DFT results

PET-OMAD-S (machine-learned potential) predicts that CuRh₂N₂Cl₂ [R3m, rhombohedral] has a Hill shear modulus of 34.64 GPa, a Young's modulus (Voigt–Reuss–Hill average) of 94.83 GPa, an elastic stiffness c11 of 184.6 GPa, an elastic stiffness c12 of 91.71 GPa, an elastic stiffness c13 of 83.11 GPa and an elastic stiffness c33 of 199.4 GPa.

MACE-MPA-0 (machine-learned potential) gives VW₄GeSi₉ [I4mm, tetragonal] a Hill shear modulus of 171.6 GPa, a Young's modulus (Voigt–Reuss–Hill average) of 423.2 GPa, an elastic stiffness c11 of 457.3 GPa, an elastic stiffness c12 of 180.8 GPa, an elastic stiffness c13 of 138.4 GPa and an elastic stiffness c33 of 551.9 GPa.

DFT (LDA) gives CdZn₂S₃ [P3m1, trigonal] a Hill shear modulus of 27.91 GPa, a Young's modulus (Voigt–Reuss–Hill average) of 74.79 GPa, an elastic stiffness c11 of 118.5 GPa, an elastic stiffness c12 of 55.79 GPa and an elastic stiffness c13 of 52.50 GPa.

PET-OMat-S (machine-learned potential) predicts that Hf3W3Al2C4 [P3m1] has a Hill shear modulus of 115.8 GPa, a Young's modulus (Voigt–Reuss–Hill average) of 290.7 GPa, an elastic stiffness c11 of 332.6 GPa, an elastic stiffness c12 of 107.1 GPa, an elastic stiffness c13 of 149.9 GPa and an elastic stiffness c33 of 303.2 GPa.

DFT-PBE gives CsCl-type SiRu [Pm3̄m, cubic] a Hill shear modulus of 107.3 GPa, a Young's modulus (Voigt–Reuss–Hill average) of 282.3 GPa, an elastic stiffness c11 of 502.3 GPa, an elastic stiffness c12 of 130.8 GPa and an elastic stiffness c44 of 73.08 GPa.

MACE-MPA-0 (machine-learned potential) gives La₃ScO₆ [Cm, monoclinic] a Hill shear modulus of 40.88 GPa, a Young's modulus (Voigt–Reuss–Hill average) of 108.9 GPa, a VRH Poisson's ratio of 0.332, a speed of sound (longitudinal, polycrystalline) of 5.437 km/s, a polycrystalline shear wave velocity of 2.727 km/s and a Debye temperature from elastic constants of 355.2 K.

MACE-MPA-0+D3(BJ) (machine-learned potential) predicts that LuGa₂AlO₆ [R3, rhombohedral] has a Hill shear modulus of 82.62 GPa, a Young's modulus (Voigt–Reuss–Hill average) of 215.9 GPa, an elastic stiffness c11 of 342.4 GPa, an elastic stiffness c12 of 170.6 GPa, an elastic stiffness c13 of 108.7 GPa and an elastic stiffness c33 of 253.7 GPa.

DFT (LDA) gives ordered HgSe₀.₄Te₀.₆ [I4̄m2, tetragonal] a Hill shear modulus of 14.00 GPa, a Young's modulus (Voigt–Reuss–Hill average) of 38.42 GPa, an elastic stiffness c11 of 75.88 GPa, an elastic stiffness c12 of 31.53 GPa, an elastic stiffness c13 of 44.49 GPa and an elastic stiffness c33 of 58.28 GPa.

DFT-PBEsol gives hexagonal WSi₂ a Hill shear modulus of 157.8 GPa, a Young's modulus (Voigt–Reuss–Hill average) of 386.9 GPa, an elastic stiffness c11 of 454.4 GPa, an elastic stiffness c12 of 85.95 GPa, an elastic stiffness c13 of 150.3 GPa and an elastic stiffness c33 of 438.9 GPa. As measured, WSi2 (I4/mmm) has a shear modulus of 204 GPa. As measured, WSi2 (tetragonal, I4/mmm) has a Young's modulus of 438 GPa.

MACE-MPA-0 (machine-learned potential) gives ordered SnS₀.₂₅Se₀.₇₅ [Pmmm, orthorhombic] a Hill shear modulus of 19.79 GPa and a Young's modulus (Voigt–Reuss–Hill average) of 52.41 GPa.

SevenNet-l3i5 (machine-learned potential) gives CaSnHf₂O₆ [Amm2, orthorhombic] a Hill shear modulus of 51.54 GPa, a Young's modulus (Voigt–Reuss–Hill average) of 133.8 GPa, a VRH Poisson's ratio of 0.298, a speed of sound (longitudinal, polycrystalline) of 4.966 km/s, a polycrystalline shear wave velocity of 2.662 km/s and a Debye temperature from elastic constants of 367.5 K.

PET-OMat-S (machine-learned potential) predicts that AlCo [Pm3̄m, cubic] (at the lattice parameters of TiCo) has a Hill shear modulus of 60.79 GPa, a Young's modulus (Voigt–Reuss–Hill average) of 151.2 GPa, an elastic stiffness c11 of 145.1 GPa, an elastic stiffness c12 of 75.00 GPa, an elastic stiffness c44 of 87.89 GPa and a VRH Poisson's ratio of 0.244. When unstrained AlCo (B2, Pm-3m) is measured, the Young's modulus is 294 GPa.

PET-OMat-S (machine-learned potential) predicts that Mo₃C₂P [R32, rhombohedral] has a Hill shear modulus of 145.7 GPa, a Young's modulus (Voigt–Reuss–Hill average) of 373.0 GPa, an elastic stiffness c11 of 421.5 GPa, an elastic stiffness c12 of 171.7 GPa, an elastic stiffness c13 of 201.4 GPa and an elastic stiffness c33 of 595.5 GPa.

MACE-MPA-0 (machine-learned potential) gives CoAuGa₃ [P3m1, trigonal] a Hill shear modulus of 41.31 GPa, a Young's modulus (Voigt–Reuss–Hill average) of 110.4 GPa, an elastic stiffness c11 of 154.8 GPa, an elastic stiffness c12 of 79.54 GPa, an elastic stiffness c13 of 87.35 GPa and an elastic stiffness c33 of 205.4 GPa.

r²SCAN+SOC predicts that half-Heusler NbRuSb [F-43m] has a Hill shear modulus of 73.00 GPa, a Young's modulus (Voigt–Reuss–Hill average) of 193.1 GPa, an elastic stiffness c11 of 281.0 GPa, an elastic stiffness c12 of 131.4 GPa, an elastic stiffness c44 of 71.83 GPa and a VRH Poisson's ratio of 0.323.

GFN1-xTB (tight binding) predicts that ordered GaP₀.₂₅As₀.₇₅ [Amm2, orthorhombic] (at the lattice parameters of Al₄PAs₃) has a Hill shear modulus of 35.00 GPa, a Young's modulus (Voigt–Reuss–Hill average) of 93.53 GPa, a VRH Poisson's ratio of 0.336, a speed of sound (longitudinal, polycrystalline) of 5.245 km/s, a polycrystalline shear wave velocity of 2.606 km/s and a Debye temperature from elastic constants of 313.0 K.

PET-OMat-S (machine-learned potential) gives Ni2HgSn [P6mm] a Hill shear modulus of 38.72 GPa, a Young's modulus (Voigt–Reuss–Hill average) of 103.3 GPa and a total energy with respect to the P6̄m2-ordered phase of 5.847 meV atom⁻¹.

DFT-PBEsol predicts that Lu2Si2O7 [C2/m] has a Hill shear modulus of 66.04 GPa, a Young's modulus (Voigt–Reuss–Hill average) of 173.3 GPa, a VRH Poisson's ratio of 0.312, a speed of sound (longitudinal, polycrystalline) of 6.221 km/s and a polycrystalline shear wave velocity of 3.249 km/s. As measured, it has a Young's modulus of 198 GPa (beta (type C), ceramic, 300 K, nanoindentation).

MACE-MPA-0 (machine-learned potential) predicts that Cu₂InAlO₅ [P6₃/mmc, hexagonal] has a Hill shear modulus of 28.67 GPa, a Young's modulus (Voigt–Reuss–Hill average) of 80.76 GPa, an elastic stiffness c11 of 190.0 GPa, an elastic stiffness c12 of 122.8 GPa, an elastic stiffness c13 of 131.1 GPa and an elastic stiffness c33 of 176.8 GPa.

PET-OMat-S (machine-learned potential) predicts that NbWMo₂ [P2/m, monoclinic] has a Hill shear modulus of 96.47 GPa, a Young's modulus (Voigt–Reuss–Hill average) of 255.6 GPa, a VRH Poisson's ratio of 0.325, a speed of sound (longitudinal, polycrystalline) of 5.606 km/s, a polycrystalline shear wave velocity of 2.854 km/s and a Debye temperature from elastic constants of 374.6 K.

DFT-PBEsol gives CaSnO₃ [Pm3̄m, cubic] (at the lattice parameters of PbSnO₃) a Hill shear modulus of 79.98 GPa, a Young's modulus (Voigt–Reuss–Hill average) of 200.2 GPa, an elastic stiffness c11 of 269.3 GPa, an elastic stiffness c12 of 67.09 GPa and an elastic stiffness c44 of 68.35 GPa. Measurements on unstrained CaSnO3 (Pnma) find a shear modulus of 88 GPa (powder, ultrasonic interferometry).

PET-OMat-S (machine-learned potential) gives rock salt CdTe a Hill shear modulus of 20.27 GPa, a Young's modulus (Voigt–Reuss–Hill average) of 52.31 GPa, a VRH Poisson's ratio of 0.290, a speed of sound (longitudinal, polycrystalline) of 3.152 km/s, a polycrystalline shear wave velocity of 1.713 km/s and a Debye temperature from elastic constants of 185.5 K. As measured, CdTe (F-43m) has a shear modulus of 13.9 GPa (polycrystal), a Young's modulus of 37.3 GPa and a Poisson's ratio of 0.4. As measured, CdTe (cubic, F-43m) has a Debye temperature of 162 K (300 K). As measured, CdTe (zincblende, F-43m) has a longitudinal speed of sound of 3.35 km/s and a transverse speed of sound of 1.7 km/s (300 K).

PBE+D3(BJ) predicts that cubic perovskite AgMgF3 [Pm-3m] has a Hill shear modulus of 40.12 GPa, a Young's modulus (Voigt–Reuss–Hill average) of 104.0 GPa, an elastic stiffness c11 of 152.9 GPa, an elastic stiffness c12 of 51.25 GPa and an elastic stiffness c44 of 34.24 GPa.

DFT-PBE predicts that ordered InP₀.₅As₀.₅ [P4̄m2, tetragonal] (remark: doubtful) has a Hill shear modulus of 25.08 GPa, a Young's modulus (Voigt–Reuss–Hill average) of 65.08 GPa, an elastic stiffness c11 of 89.81 GPa, an elastic stiffness c12 of 29.52 GPa, an elastic stiffness c13 of 41.41 GPa and an elastic stiffness c33 of 77.38 GPa.